Compound & Space group & System & Method & Remark & Result & experimental value \\
\hline
magnesium bismuth fluoride MgBi$_{2}$F$_{12}$ & P-1 & nanosheet, 1L & HSE06+D3 & - & theoretical band gap E$_{g}$ 4.98 eV & - \\
CoIrPt2Si2 & P-4m2 & - & r2SCAN & - & average volume per atom 13.7 Å3/atom & - \\
intermetallic V$_{2}$Co$_{2}$Zn & P4/mbm & neutral v$_{Co}$ defect, 30-site supercell, all Δμ = 0 relative to the elemental phases & PET-OMat-S (machine-learned potential) & - & E$_{f}$ 1.33 eV & - \\
Zr2PbO2 & I4/mmm & neutral Pb vacancy, 25-atom cell & r²SCAN+rVV10 & - & DOS within ~0.4 eV of E$_{F}$ 0.430 states/eV per atom & - \\
MgHg2Zn2Te5 & R3m & - & PET-OMAD-S (machine-learned potential) & without LO-TO splitting & maximum zone-center phonon frequency (no LO-TO splitting) 267 cm⁻¹ & - \\
Sr$_{2}$Pb$_{4}$I$_{11}$Br & Pm & - & PET-OMat-S (machine-learned potential) & doubtful: it includes the strain energy of another functional's geometry & ΔE$_{mix}$ vs. R-3m SrPb$_{2}$Br$_{6}$ and R-3m SrPb$_{2}$I$_{6}$ -7.775 meV atom⁻¹ & - \\
TlGe$_{3}$SbTe$_{5}$ & Cm & Bi$_{Te}$ defect (site 3 of 5), 1 in every 15 substituted & PBEsol & - & energy of substitution 0.89 eV & - \\
CaLa2Ag6 & P6/mmm & neutral Ag vacancy, 27-atom cell, from the pure elements & MS0 & doubtful: it includes the strain energy of another functional's geometry & E$_{f}$ 0.95 eV & - \\
HfNb2Se6 & C2/m & sheet, 2 layers & SG4 & - & work function Φ 5.06 eV & - \\
MgSc2Ni & P4/mmm & neutral Sc vacancy, 32-atom cell & PBEsol & - & DOS within ~0.4 eV of E$_{F}$ 0.765 states/eV per atom & - \\
GaSiO$_{3}$ & P-31m & - & HSE06 & - & theoretical minimum direct band gap 5.409 eV & - \\
Y6Ge2As3Se & P-1 & - & r²SCAN+SOC & - & DOS within ~0.4 eV of E$_{F}$ 0.330 states/eV per atom & - \\
RuCu2Al6 & P-3m1 & (10-11) surface, 9.9 Å film & r2SCAN & - & work function Φ 4.07 eV & - \\
calcium gold silicide CaAu$_{2}$Si$_{2}$ & I4/mmm & (100) surface plane, slab thickness = 6.5 Å & TM & doubtful & DOS within ~0.2 eV of E$_{F}$ 0.356 states/eV per atom & - \\
Ti$_{4}$AlSiN$_{2}$ & P-6m2 & neutral N$_{Si}$ defect, cell size N$_{atoms}$ = 32 & r2SCAN & - & average displacement of first-nearest-neighbor atoms away from the defect site -0.019 Å; largest atomic shift in the host crystal 0.118 Å & - \\
intermetallic TiNbCo$_{8}$Al$_{2}$ & P3m1 & neutral Al$_{Co}$ defect (site 4 of 4), 36-site supercell, all Δμ = 0 relative to the elemental phases & PET-OMat-S (machine-learned potential) & - & E$_{f}$ -0.50 eV & - \\
Sr$_{2}$SiS$_{4}$ & Ama2 & neutral Li$_{i}$ defect, cell size N$_{atoms}$ = 28 & HSE06 & - & theoretical widest DOS gap near the Fermi level E$_{F}$ 3.347 eV; theoretical ε(lowest unoccupied) − ε(highest occupied) 0.540 eV; total magnetization of the cell 1 Bohr magnetons; maximum local spin moment 0.085 Bohr magnetons & Sr2SiS4 (P21/m): optical gap = 4.35 eV (roughly, the onset of absorption, at an unstated temperature, by diffuse reflectance, on a powder) \\
intermetallic Sr$_{7}$Au$_{3}$ & P6$_{3}$mc & neutral V$_{Sr}$ defect (site 2 of 3), Sr-rich limit, 40-atom supercell & r²SCAN+SOC & doubtful: it includes the strain energy of another functional's geometry & E$_{f}$ 1.69 eV & - \\
intermetallic Mg$_{5}$Sn$_{2}$ & Ibam & - & r2SCAN & - & lattice parameter a 7.327 Å; b 14.06 Å; lattice parameter c 6.269 Å; crystallographic density D$_{x}$ 3.692 g/cm³; mean distance to the closest neighbouring atom 2.966 Å; minimum distance between any two atoms 2.947 Å & - \\
intermetallic CaNi$_{3}$Al$_{2}$ & P6/mmm & Zr$_{Ca}$ defect, 1 in every 6 substituted & r2SCAN & - & energy of substitution -0.23 eV & - \\
CrZnSF$_{5}$ & P1 & neutral Cr$_{Zn}$ defect (3-fold site), 32-site supercell, all Δμ = 0 relative to the elemental phases & LDA & doubtful: it includes the strain energy of another functional's geometry & E$_{f}$ 0.21 eV & - \\
cadmium indium selenide CdIn$_{7}$Se$_{8}$ & Cm & far configuration & r²SCAN+D3(BJ) & - & d$_{min}$(Cd–Cd) 4.982 Å & - \\
intermetallic Hf$_{15}$TiIr$_{8}$ & R-3m & - & LDA & - & DOS within ~0.4 eV of E$_{F}$ 0.922 states/eV per atom & - \\
intermetallic Ni$_{2}$InSn & Pmm2 & Ag$_{Ni}$ defect (site 1 of 4), 1 in every 12 substituted & r2SCAN & doubtful: the average over energy may be far from the value at the Fermi level itself, and can even change the other way & DOS within ~0.4 eV of E$_{F}$ 0.484 states/eV per atom & - \\